Calculated properties

Calculations on HfPdAgSi2 [I-4m2] (keeping the HfPdCuSi2 lattice) with r2SCAN-L yield a DOS within ~0.2 eV of EF of 0.280 states/eV per atom.
With HSE, we obtain for Ta3B4 [Immm] a cell volume per atom of 10.3 Å³ per atom. Measurements on it find a volume of 10.30 Å³/atom (diffraction).
Calculations on Zn5Sn3Se8 [R-3m] with HSE yield a DOS within ~0.4 eV of EF of 0.108 states/eV per atom.
Calculations on PCl3 [P63] (P = 0.5 GPa) with HSE06+D3 yield a ΔV/V0 of -9.247 %.
With r²SCAN, we obtain for Y2AsN [P4/mmm] (P = 5 GPa) (remark: without LO-TO splitting) a highest Γ-point phonon frequency of 305 cm^-1.
Calculations on Sn3SiS4Te4 [P1] with HSE06+D3(BJ) (remark: doubtful) yield a hole conductivity effective mass (directional harmonic mean) of 1.334 m0.
With PET-OMAD-S (machine-learned potential), we obtain for CdZn7S6Se2 [P3m1] a K0 of 70 GPa.
With GGA-PBEsol, we obtain for CrAu5 [Cmmm] (under biaxial strain of -2.25% in the (001) plane, other dimensions fixed) a magnetic moment of 0.00 Bohr magnetons per atom.
With HSE, we obtain for MgHgZnSe3 [Pmm2] a theoretical band gap Eg of 1.47 eV.
With MS-PBEl, we obtain for W2IrRu [P4/mmm] a DOS within ~0.2 eV of EF of 0.733 states/eV per atom and an average electron speed at the Fermi level of 5.671 10⁵ m/s.
Calculations on NbVPt3Zn [I4/mmm] with GGA-PBEsol yield a cell volume per atom of 14.6 Å³ per atom.
Calculations on LuZrGe [P4/nmm] (keeping the ScZrGe lattice) with r2SCAN+D3(BJ)-ATM yield a DOS within ~0.2 eV of EF of 0.575 states/eV per atom.